As measured, TiAl2 (Cmmm) has a = 3.959, b = 12.094 Å (diffraction, on the paper's own axes). As measured, unstrained TiAl2 (I41/amd) has a density of 3.512 g/cm³ (X-ray density).
Task: estimate the DFT-PBE result for h-TiAl$_{2}$ (uniaxial [100] strain of +1.2%).
Answer: lattice parameter along the a axis 3.981 Å, unit-cell parameter b 12.13 Å, cell parameter along the c axis 3.992 Å, crystal density 3.509 g/cm^3, average nearest-neighbour interatomic distance 2.740 Å and shortest Ti–neighbor distance in the first coordination shell 2.745 Å

Q: What does DFT-PBE give for Zr$_{4}$Al$_{2}$CN [P$\bar{3}$m1, No. 164] (remark: doubtful: it includes the strain energy of another functional's geometry)?
A: The enthalpy of formation is -0.91 eV per atom.

Q: What does DFT-PBEsol give for In$_{2}$GaAl$_{2}$P$_{5}$ [R3m, No. 160] (-0.5% equibiaxial strain in (10$\bar{1}$0))?
A: The hole effective mass m$_{h}$* harmonically averaged over directions is 0.246 m_0, the E$_{strained}$ − E$_{unstrained}$ is 0.528 meV atom⁻¹ and the avg. in-plane stress (+ = tension) is -0.760 GPa.

Task: estimate the DFT-PBE result for TiGe [F-43m] (on the lattice of SnGe).
Answer: calculated bandgap 0.34 eV

Q: What does PET-OMat-S (machine-learned potential) give for Zr$_{2}$VRu$_{3}$Si$_{3}$ [Amm2, No. 38]?
A: The atomic volume is 15.3 A^3/atom.

Task: estimate the DFT-PBE result for YSc$_{2}$In$_{2}$N$_{5}$ [R3m, No. 160] (+1.5% equibiaxial strain in (0001)).
Answer: hole effective mass m$_{h}$* harmonically averaged over directions 0.588 m_0, E$_{strained}$ − E$_{unstrained}$ 6.627 meV atom⁻¹ and avg. in-plane stress (+ = tension) 5.594 GPa

Task: estimate the DFT-PBE result for CdZn2SSe2 [Cm].
Answer: lattice parameter along the a axis 13.57 Å, unit-cell parameter b 4.065 Å, cell parameter along the c axis 5.797 Å, crystal density 4.966 g/cm^3, average nearest-neighbour interatomic distance 2.440 Å and ∠(a, c) of the conventional cell 115.0 degrees

Task: estimate the DFT-r2SCAN result for wolframite-type ScTaO4 [P2/c] (+3% uniaxial strain along [001], other dimensions held) (remark: doubtful).
Answer: electron band mass 1.78 m_0